compound, theory, calculated band-gap energy [eV], experiment
zircon-type lutetium vanadate, AM05, 2.94, band gap 3.87 eV (luminescence excitation spectra)